compound & space group & system & functional & remark & result & expt. \\
\hline
GeSi3C6 & Cm & +1% biaxial strain in the (001) plane & DFT (PBE) & - & lattice constant a 17.07 Å; lattice constant b 2.849 Å; lattice constant c 4.252 Å; density 3.795 g/cm³; mean distance to the nearest neighbour 1.728 Å; shortest distance from Ge to its first shell of neighbours 2.239 Å & - \\
HfVCSi & R3m & at 20 GPa & DFT (PBEsol) & - & lattice constant a 2.986 Å; lattice constant c 18.93 Å; density 9.186 g/cm³; mean distance to the nearest neighbour 2.174 Å; shortest distance from Si to its first shell of neighbours 2.510 Å; longest distance from Si to its first shell of neighbours 2.986 Å & - \\
FeTaSe$_4$ & - & two-dimensional (2D) nanosheet & DFT (PBE) & - & lattice constant a 3.424 Å; lattice constant b 5.661 Å; mean distance to the nearest neighbour 2.456 Å; height between the outermost atoms 3.357 Å & - \\
double perovskite Ca$_2$FeReO$_6$ & - & - & PBE+U & - & lattice constant a 5.461 Å; lattice constant b 5.723 Å; lattice constant c 9.440 Å; β of the conventional cell 125.2 ° & a = 5.403, b = 5.528 Å (powder, X-ray diffraction, on the paper's own axes) \\
wurtzite AlP & P63mc & - & DFT (PBEsol) & - & lattice constant a 3.862 Å; lattice constant c 6.340 Å; density 2.351 g/cm³; mean distance to the nearest neighbour 2.367 Å; shortest distance from Al to another atom 2.367 Å & AlP (cubic, F-43m): density = 2.4 g/cm³ (300 K) \\
tetradymite-type Sb2SeTe2 & R-3m & +3% biaxial strain in the (0001) plane & PBE+D3(BJ) & - & lattice constant a 4.314 Å; lattice constant c 28.34 Å; density 6.300 g/cm³; mean distance to the nearest neighbour 3.015 Å; shortest distance from Sb to its first shell of neighbours 3.014 Å; longest distance from Sb to its first shell of neighbours 3.021 Å & unstrained Sb2SeTe2 (rhombohedral tetradymite, R-3m): a = 4.178, c = 29.896 Å (300 K, hexagonal setting, powder XRD) \\
Co$_2$ZrSnH$_6$ & Amm2 & +0.8% biaxial strain in the (001) plane & DFT (PBEsol) & - & lattice constant a 4.530 Å; lattice constant b 3.418 Å; lattice constant c 11.00 Å; density 6.510 g/cm³; mean distance to the nearest neighbour 1.723 Å; shortest distance from H to its first shell of neighbours 1.545 Å & - \\
ordered Sc$_{0.8}$In$_{0.2}$N & R$\bar{3}$m & - & DFT-LDA & - & lattice constant a 3.173 Å; lattice constant c 38.51 Å; density 5.411 g/cm³; mean distance to the nearest neighbour 2.226 Å; shortest distance from N to its first shell of neighbours 2.205 Å; longest distance from N to its first shell of neighbours 2.283 Å & - \\
Ba2FeNbO6 & P4/mmm & +2.4% uniaxial strain along [001] & r2SCAN meta-GGA & not the ground state & lattice constant a 4.012 Å; lattice constant c 8.466 Å; density 6.329 g/cm³; mean distance to the nearest neighbour 2.154 Å; shortest distance from Nb to its first shell of neighbours 1.976 Å; longest distance from Nb to its first shell of neighbours 2.006 Å & - \\
PtCo$_3$Ge$_2$Si$_2$ & Pm & -1% uniaxial strain along [001] & r2SCAN meta-GGA & - & lattice constant a 5.297 Å; lattice constant b 3.291 Å; lattice constant c 5.964 Å; density 9.158 g/cm³; mean distance to the nearest neighbour 2.317 Å; shortest distance from Co to its first shell of neighbours 2.227 Å & - \\
FeSb & P6$_3$/mmc & - & DFT (PBEsol) & - & lattice constant a 3.950 Å; lattice constant c 4.947 Å; density 8.825 g/cm³; mean distance to the nearest neighbour 2.534 Å & a = 4.072, c = 5.14 Å (NiAs type), density = 8.05 g/cm³ (hexagonal, X-ray diffraction) \\
BeCo$_2$O$_3$ & Imm2 & -3% biaxial strain in the (001) plane & DFT (PBE) & - & lattice constant a 2.849 Å; lattice constant b 8.819 Å; lattice constant c 4.547 Å; density 5.084 g/cm³; mean distance to the nearest neighbour 1.737 Å; shortest distance from O to its first shell of neighbours 1.635 Å & - \\